Calculated properties

r²SCAN+U predicts that Ra$_{2}$CrVO$_{6}$ (Fm$\bar{3}$m) has a cell volume per atom of 12.8 Å^3/atom.
r2SCAN gives WBe$_{5}$ (F$\bar{4}$3m) a cell volume per atom of 9.4 Å^3/atom.
r²SCAN+U gives RbVWCl$_{6}$ (P3m1) a cell volume per atom of 29.5 Å^3/atom.
r2SCAN gives EuGdN2 (P4/mmm) a cell volume per atom of 15.7 Å^3/atom.
r²SCAN+U gives CdNi$_{2}$F$_{6}$ (P4$_{2}$/mnm) a cell volume per atom of 12.4 Å^3/atom.
In experiments on Na2C2 (I41/acd), the volume is 18.12 Å³/atom (diffraction). r2SCAN predicts that disodium acetylide (P4$_{2}$/mnm) has a cell volume per atom of 18.6 Å^3/atom.
Experiment gives Rb2CuCl4 (Cmce) a volume of 28.70 Å³/atom (diffraction). PBE gives rubidium tetrachlorocuprate(II) (Cmce) a cell volume per atom of 30.2 Å^3/atom.
r2SCAN gives Li$_{2}$TaF$_{7}$ (R3m) a cell volume per atom of 16.1 Å^3/atom.
Measurements on TlSbTe2 (R-3m) find a volume of 32.93 Å³/atom (diffraction). r²SCAN+rVV10 gives thallium antimony ditelluride (R$\bar{3}$m) a cell volume per atom of 33.4 Å^3/atom.
r2SCAN gives La$_{2}$Fe$_{8}$Ni$_{9}$ (R$\bar{3}$m) a cell volume per atom of 13.7 Å^3/atom.
r²SCAN+U+rVV10 predicts that Ga(OH)$_{3}$ (Cc) has a cell volume per atom of 7.1 Å^3/atom.
r2SCAN predicts that EuPdZn (Pnma) has a cell volume per atom of 21.0 Å^3/atom.
r2SCAN predicts that Cs3GeF5 (Pm) has a cell volume per atom of 24.4 Å^3/atom.
r²SCAN+D4 gives As$_{4}$S$_{4}$·2H$_{2}$O (P1) a cell volume per atom of 19.5 Å^3/atom.
r²SCAN+rVV10 gives CsBr$_{2}$ (I4/mmm) a cell volume per atom of 42.4 Å^3/atom.
r2SCAN predicts that CaNiO$_{3}$ (P6$_{3}$mc) has a cell volume per atom of 11.2 Å^3/atom.
In the lab, BaCO3 (Pnma) shows a volume of 15.23 Å³/atom (diffraction). PBE0 gives BaCO3 (R-3c) a cell volume per atom of 17.1 Å^3/atom.
r²SCAN+U gives Sr$_{5}$Co$_{2}$Fe$_{2}$O$_{11}$ (C2/m) a cell volume per atom of 13.4 Å^3/atom.
r²SCAN+D3 gives SiH$_{5}$F$_{3}$ (P1) a cell volume per atom of 11.7 Å^3/atom.
r2SCAN gives Hf$_{2}$NbCo$_{3}$ (P$\bar{3}$m1) a cell volume per atom of 15.4 Å^3/atom.
r²SCAN+rVV10 gives RaSnSe2S (Pnma) a cell volume per atom of 28.2 Å^3/atom.
r2SCAN predicts that iron trihydroxide (Cc) has a cell volume per atom of 7.5 Å^3/atom.
PBE predicts that ordered W$_{0.5}$Mo$_{0.5}$Re (P4/mmm) has a cell volume per atom of 15.5 Å^3/atom.
HSE06 predicts that KLi$_{2}$Sb (Pmmn) has a cell volume per atom of 27.5 Å^3/atom.
r2SCAN gives MnPtAs (F$\bar{4}$3m) a cell volume per atom of 17.9 Å^3/atom.
Experiment gives Rb2Te3 (Pnma) a volume of 40.83 Å³/atom (diffraction). r2SCAN predicts that Rb$_{2}$Te$_{3}$ (Cmc2$_{1}$) has a cell volume per atom of 42.2 Å^3/atom.
PBE predicts that TiW$_{4}$C$_{5}$ (P6$_{3}$/mmc) (no spin) has a cell volume per atom of 10.6 Å^3/atom.
r²SCAN+rVV10 predicts that LaAuO2(SeO3) (P-1) has a cell volume per atom of 15.9 Å^3/atom.
In experiments on KAg2AsO4 (I-42m), the volume is 15.42 Å³/atom (293 K, diffraction). r2SCAN gives KAg2AsO4 (I-42m) a cell volume per atom of 15.3 Å^3/atom.
r2SCAN predicts that Cs4CoO2I (Immm) has a cell volume per atom of 42.4 Å^3/atom.
r2SCAN predicts that LiFe$_{2}$N$_{2}$ (P$\bar{4}$m2) has a cell volume per atom of 10.0 Å^3/atom.
r2SCAN predicts that LiCoAlH$_{5}$ (Imm2) (no spin) has a cell volume per atom of 6.8 Å^3/atom.